K4Eu2UGe4O16 (P-1): calculated and measured properties

### Volume
| source | value | notes |
|---|---|---|
| r²SCAN | 16.39 Å³/atom | calculated |
| experiment | 16.24 Å³/atom | 296 K, diffraction |